Benchmark for C16H8F8I4S2 (P-1)

Volume. Calculations give 14.26 Å³/atom with r²SCAN+rVV10. Experiment gives 15.08 Å³/atom (293 K, diffraction).